GGA-PBEsol predicts that V4GaPb (space group P4/mmm) has a cell volume per atom of 14.9 Å³ per atom.
r2SCAN meta-GGA predicts that CaAgTe2 (space group P4/mmm) has a density of states N(E) averaged over approximately EF ± 0.2 eV of 0.491 states/eV per atom and a Fermi velocity averaged over the Fermi surface of 5.255 10⁵ m/s.
HSE06 hybrid DFT gives high-temperature barium metasilicate a calculated min. direct gap of 6.423 eV.
DD-r2SCANH predicts that GeH3Cl (monochlorogermane) (space group Cmc2_1) (at 2 GPa) has a calculated min. direct gap of 7.564 eV.
r2SCAN meta-GGA gives Hf3InP (space group Cmcm) a cell volume per atom of 20.7 Å³ per atom.
GGA-PBEsol predicts that ZnY2Pd3 (space group P4/mmm) has a cell volume per atom of 18.4 Å³ per atom.
GGA-PBEsol predicts that Sc3Pd2In4 (space group P-6) has a lowest ω_opt(Γ) (< 0 if imaginary) of 73.95 1/cm.
PET-OMat-S (machine-learned potential) predicts that Co2AuSn (space group P4/mmm) (remark: without LO-TO splitting) has a highest phonon wavenumber at q = 0 (without LO–TO splitting) of 223 1/cm.
mBEEF gives Mg4IrAuIn2 (space group P-6m2) a formation energy from the elements of -0.42 eV/atom.
MACE-MPA-0 (machine-learned potential) gives SbB7P6As2 (space group P3m1) an elastic constant C11 of 223.0 GPa, an elastic constant C12 of 83.71 GPa, an elastic constant C13 of 15.67 GPa, an elastic constant C33 of 142.8 GPa and an elastic constant C44 of -13.84 GPa.
ωB97X predicts that C24H15F6O8PS8 (space group P-1) (remark: doubtful) has a calculated min. direct gap of 3.344 eV.
GGA-PBEsol predicts that Cs4Cu2PBi (space group Amm2) has a cell volume per atom of 35.7 Å³ per atom.
GW (G₀W₀@PBE) gives tetragonal strontium acetylide a calculated energy band gap of 3.36 eV.
GGA-PBEsol gives Rb2ScSbTe4 (space group P2/m) a K0 of 31 GPa.
r2SCAN meta-GGA predicts that Ca6SnSiO2 (space group P4/mmm) (+1.2% biaxial strain in the (110) plane) has an a of 6.767 Å, a unit-cell parameter c of 4.820 Å, a calculated density of 3.155 g cm⁻³, a mean nearest-neighbour distance of 2.586 Å, a distance from silicon to the closest atom in its first coordination shell of 3.339 Å and a maximum distance from Si to its first-shell neighbors of 3.404 Å.
r2SCAN+D3(BJ) gives NbW2S3Te2Se (space group Cm) a formation energy from the elements of -0.72 eV/atom.
r2SCAN-L predicts that TlAu2Sb (space group P4/mmm) has a formation energy from the elements of -0.01 eV/atom.
WC predicts that ThCr2Si2-type BaRh2As2 has a density of states N(E) averaged over approximately EF ± 0.2 eV of 0.682 states/eV per atom.
HSE06+D3 predicts that C6H4BBrO2 (space group C2/c) (remark: doubtful) has a harmonic average of the effective mass of holes over crystal directions of 2.829 m₀.
HSE06 hybrid DFT predicts that Tl2RbAsF6 (space group Fm-3m) has a calculated energy band gap of 3.61 eV.
DFT-LDA gives Pb3GeSe4 (space group C2/m) (remark: doubtful: it includes the strain energy of another functional's geometry) a formation energy from the elements of -0.26 eV/atom.
r2SCAN meta-GGA predicts that Cd2Mg6S5Te3 (space group P3m1) (+1% biaxial strain in the (0001) plane) has a cell volume per atom of 27.3 Å³ per atom.
SOGGA predicts that Cs2Hg2Br2I3Cl (space group Pm) (remark: doubtful: the result may have an error that comes from the set-up or the analysis) has an electron effective mass m* of 0.49 m₀.
EAM (force field) gives Co4Cu3 (space group I4/mmm) a cell volume per atom of 11.4 Å³ per atom.
r2SCAN meta-GGA gives C2H6Mg (space group P2_1/c) a harmonic average of the effective mass of holes over crystal directions of 2.514 m₀.
CHGNet 0.3.0 (machine-learned potential) gives MgTe (space group Fm-3m) a cell volume per atom of 26.9 Å³ per atom. Experimentally, MgTe (P63mc) has a volume of 32.42 Å³/atom (diffraction).
HSE06 hybrid DFT gives Mg5Pd4Fe (space group P4/mmm) (remark: doubtful: it includes the strain energy of another functional's geometry) a formation energy from the elements of -0.63 eV/atom.
HSE06+D3(BJ) predicts that NbZrSe2Te2 (space group C2/m) has a cell volume per atom of 23.7 Å³ per atom.
r2SCAN meta-GGA gives La6O6SeS2 (space group P-31m) (remark: doubtful: two programs disagree under PBEsol) a calculated energy band gap of 3.13 eV.
OFR2 gives In2Ga2PSb3 (space group P3m1) (at 2 GPa) a cell volume per atom of 28.1 Å³ per atom.
r2SCAN+D3(BJ)-ATM gives face-centered cubic argon a cell volume per atom of 37.3 Å³ per atom.
DFT-LDA predicts that Hg2STe (space group Pmc2_1) has a cell volume per atom of 29.1 Å³ per atom.